Calculated properties

According to DFT-LDA, cubic RbKNaSb (F-43m) has a softest optical mode frequency at q = 0 (negative if unstable) of 69.83 1/cm.
At the MACE-MPA-0 (machine-learned potential) level, HfV2O4 (Imma) shows an average volume per atom of 11 Å3/atom.
At the DFT (PBEsol) level, rhombohedral B4AlN2As3 (R3m) shows a mean density of states in a window of roughly ±0.2 eV centred on E_F of 0.068 states/eV per atom.
At the rVV10 level, orthorhombic HRhS2 (Pmn2_1) (remark: without LO-TO splitting) shows a maximum zone-center phonon frequency (no LO-TO splitting) of 2495 1/cm.
According to rVV10, trigonal Ti2ZrS4Se2 (P3m1) has a mean density of states in a window of roughly ±0.2 eV centred on E_F of 0.216 states/eV per atom, a G_Hill of 24.14 GPa, an isotropic Young's modulus in the Voigt–Reuss–Hill (VRH) scheme of 60.04 GPa, an elastic stiffness constant C11 of 119.3 GPa, an elastic stiffness constant C12 of 27.23 GPa and an elastic stiffness constant C13 of 13.61 GPa.
At the r2SCAN meta-GGA level, trigonal CsTiO6Cl (P312) ((0001) in-plane biaxial strain of +1.2%) shows a softest optical mode frequency at q = 0 (negative if unstable) of 59.73 1/cm, an average high-frequency dielectric constant of 3.640 and a mean long-wavelength refractive index of 1.908.
According to DFT (PBEsol), trigonal TlHgRhI6 (P312) has a reciprocal of the direction-averaged inverse hole effective mass of 0.692 m_e, a G_Hill of 5.00 GPa, an isotropic Young's modulus in the Voigt–Reuss–Hill (VRH) scheme of 13.71 GPa, an elastic stiffness constant C11 of 32.33 GPa and an elastic stiffness constant C12 of 21.58 GPa.
According to MACE-MPA-0 (machine-learned potential), tetragonal K2BaTa2O7 (I4/mmm) has an average volume per atom of 15 Å3/atom.
At the DFT (PBEsol) level, chalcopyrite cadmium germanium arsenide shows an average volume per atom of 25 Å3/atom.
According to LAK, trigonal Cu2Ta3 (P-3m1) has an average volume per atom of 17 Å3/atom.
According to r2SCAN meta-GGA, trigonal GaAl2P2As (P3m1) ((0001) biaxial strain, ε_∥ = +2.25%, ε_⊥ = 0) has a strain energy per atom of 13.32 meV per atom and an average in-plane stress (tensile positive) of 4.334 GPa.
At the HSE06 hybrid DFT level, hexagonal SrPt3Si2 (P6/mmm) (remark: without LO-TO splitting) shows a maximum zone-center phonon frequency (no LO-TO splitting) of 363 1/cm.
At the PET-OMAD-S (machine-learned potential) level, CuAu-ordered GaAlN2 (+2.25% shear, axes [100] and [001]) shows a softest optical mode frequency at q = 0 (negative if unstable) of 243.7 1/cm, an average lattice thermal conductivity at room temperature of 125.8 W/(m·K), a phonon thermal conductivity perpendicular to the c-axis at room temperature of 136.1 W/(m·K), a c-axis component of the lattice thermal conductivity tensor at room temperature of 105.2 W/(m·K) and a direction-averaged lattice contribution to the thermal conductivity at room temperature with every element isotopically pure of 134.2 W/(m·K).
At the r2SCAN meta-GGA level, rhombohedral In2Ga2AlN5 (R3m) shows an average volume per atom of 13 Å3/atom.
At the MACE-MPA-0 (machine-learned potential) level, atokite (Pd3Sn) ((110) in-plane biaxial strain of +2%) shows an average volume per atom of 17 Å3/atom. When unstrained Pd3Sn (Pm-3m) is measured, the volume is 15.71 Å³/atom (diffraction).
At the HSE06 hybrid DFT level, cubic MgNiAgIn (F-43m) shows an average volume per atom of 17 Å3/atom.